GFN1-xTB (tight binding) run on BN (boron nitride) (Fmm2, no. 42), under uniaxial strain of -1.2% in the [100] direction (remark: without LO-TO splitting) finished: top zone-centre optical mode = 1288 cm⁻¹ [expt.: unstrained BN (hexagonal, AA' stacking, P63/mmc): highest zone-centre phonon = 1366 cm⁻¹ (Raman spectroscopy)]
DFT-PBE run on CoPt3GeSi3 (Pm, no. 6) (remark: without LO-TO splitting) finished: top zone-centre optical mode = 435 cm⁻¹